Simulation summary

## chi-Fe5C2
DFT (PBEsol) results
calculated electronic band gap: 0.00 eV

## (001)-oriented PdIn4 surface (P4/nbm), 5.8 Å thick film
DFT-LDA results
calculated electronic band gap: 0.00 eV

## (010)-oriented BeZnTe2 surface (Cm), 8.2 Å thick film
HISS results
calculated electronic band gap: 3.01 eV

## TiRh2, (010)-cut slab, approx. thickness 8 Å, Ni instead of the outermost Rh
DFT (r2SCAN) results
calculated electronic band gap: 0.00 eV

## LaCo2B2 (I4/mmm)
DFT-LDA results
calculated electronic band gap: 0.00 eV
experiment: band gap 0 eV (metallic, no gap)

## (100)-oriented Na3H2I surface (Immm), 8.6 Å thick film
DFT-LDA results
calculated electronic band gap: 3.53 eV

## (10-10)-oriented LiF2H surface (R-3m), 5.2 Å thick film
GW (G0W0@PBE) results
remark: doubtful
calculated electronic band gap: 11.31 eV

## YAu2Al2 (I4/mmm), (100) surface, 6.1 Å film
hybrid DFT (HSE06) results
calculated electronic band gap: 0.00 eV

## WMn2Si (Cmmm)
hybrid DFT (HSE06) results
calculated electronic band gap: 0.00 eV

## Cr3Pd (Pm-3n)
hybrid DFT (HSE06) results
calculated electronic band gap: 0.00 eV

## (100)-oriented CoVO4 surface (C2/m), 11.0 Å thick film
hybrid DFT (HSE06) results
calculated electronic band gap: 2.93 eV

## (0001)-oriented Ta3W surface (R-3m), 4.7 Å thick film
DFT (PBEsol) results
calculated electronic band gap: 0.00 eV

## Y4Ir2Pd (C2/m)
hybrid DFT (HSE06) results
calculated electronic band gap: 0.00 eV

## (100)-oriented LaRhNiSnSb surface (P4/nmm), 6.6 Å thick film
r2SCAN+rVV10 results
calculated electronic band gap: 0.00 eV

## HfTiAsP (P-3m1)
DFT (PBEsol) results
calculated electronic band gap: 0.00 eV

## MnNb2S6 (C2/m)
DFT-LDA results
remark: not the ground state
calculated electronic band gap: 0.00 eV

## (010)-oriented MgPb3S3Se surface (Cm), 10.2 Å thick film
DFT (PBEsol) results
calculated electronic band gap: 0.63 eV

## SrPtZn (P4/nmm)
DFT (PBEsol) results
calculated electronic band gap: 0.00 eV

## (010)-oriented Cu2SiS3 surface (Fdd2), 11.0 Å thick film
hybrid DFT (HSE06) results
calculated electronic band gap: 2.09 eV
experiment: bulk Cu2SiS3 (phase not stated): band gap 2.56 eV

## Na2ThAg2Se4 (C2/m)
hybrid DFT (HSE06) results
calculated electronic band gap: 2.01 eV

## (010)-oriented InAl3As3Sb surface (Cm), 4.2 Å thick film
HISS results
calculated electronic band gap: 2.59 eV

## (0001)-oriented NbNi3 surface (R-3m), 6.4 Å thick film
hybrid DFT (HSE06) results
calculated electronic band gap: 0.00 eV

## Pt2Cu3 (P42/m), (110) surface, 8.2 Å film
HISS results
calculated electronic band gap: 0.00 eV

## Ga6Se5S (Cm)
r2SCAN+D3(BJ) results
calculated electronic band gap: 1.56 eV